Simulation summary

Q: What does r²SCAN give for tetragonal BaCa2Ti2H14 (I4/mmm)?
A: The highest phonon frequency is 1508 cm-1, the mean phonon frequency is 814 cm-1, the Debye temperature of the mean phonon frequency is 1561 K, the widest phonon gap is 134 cm-1, the zero point energy is 151.3 meV/atom and the isochoric specific heat at 298 K is 0.577 J/(g K).

Task: estimate the r2SCAN+rVV10 result for orthorhombic Ca3GeSe4 (Pmm2).
Answer: isochoric specific heat at 298 K 0.375 J/(g K)

Task: estimate the r²SCAN result for NdScO3 (Pnma).
Answer: electronic permittivity 4.53, ionic permittivity 19.3, refractive index 2.13, birefringence 0.055, reflectance below the gap 0.130 and electronic polarisability 8.37 Å³ per formula unit
As measured, NdScO3 (Pnma) has a refractive index of 2.15 (film, ellipsometry at 400 nm).

Q: What does r2SCAN+rVV10 give for triclinic BaGa2SiSe6 (P1) (at a temperature of 300 K)?
A: The lattice thermal conductivity within one 100 nm grain (a) is 0.70 W/(m K), the lattice thermal conductivity within one 100 nm grain (b) is 0.77 W/(m K) and the lattice thermal conductivity within one 100 nm grain (c) is 0.69 W/(m K).

Q: What does r²SCAN give for orthorhombic In3O2F5 (Pnma) (at a temperature of 600 K)?
A: The cubic forces at classical thermal displacements percent of harmonic is 22, the four phonon percent of heat carrying phonons scattering is 13 and the tunnelling percent of conductivity is 45.

Task: estimate the r2SCAN+rVV10 and r2SCAN result for trigonal GeSiAsP (P3m1).
Answer: hole Frohlich coupling 0.074, hole polaron binding 3.5 meV, hole polaron mass 0.33 m_e and mean longitudinal polar phonon 48 meV

Q: What does r²SCAN give for tetragonal Zn3BeSe4 (I-42m)?
A: The isochoric specific heat at 298 K is 0.350 J/(g K).

Q: What does r2SCAN+U give for rhombohedral Sr3Ni2O6 (R-3c)?
A: The site moments (O) is 0.05 μB.

Q: What does r²SCAN give for monoclinic NdHo3S6 (P2_1/m) (at a temperature of 600 K)?
A: The lattice thermal conductivity within one 100 nm grain (a) is 1.1 W/(m K), the lattice thermal conductivity within one 100 nm grain (b) is 1.8 W/(m K) and the lattice thermal conductivity within one 100 nm grain (c) is 1.3 W/(m K).

Task: estimate the r²SCAN result for tetragonal GaAlP2 (I-42d) (at a temperature of 600 K).
Answer: lattice thermal conductivity 20 W/(m K), isotopically pure lattice thermal conductivity 20 W/(m K), lattice thermal conductivity in 100 nm grains 7.2 W/(m K), lattice thermal diffusivity 10 mm²/s, isochoric heat capacity 1.94 MJ/(m³ K) and heat capacity weighted anharmonic linewidth percent of frequency 1.1

Q: What does r2SCAN+U give for orthorhombic MnSeO4 (manganese selenate) (Pnma)?
A: The energy of formation is -1.3 eV/atom.

Task: estimate the HSE06 with spin–orbit coupling result for free carriers (electrons) in monoclinic ZnPSeS2 (C2/m).
Answer: highest power factor over relaxation time (300 K) 12 ×10¹⁰ W/(m K² s), highest power factor over relaxation time (600 K) 37 ×10¹⁰ W/(m K² s) and highest power factor over relaxation time (900 K) 64 ×10¹⁰ W/(m K² s)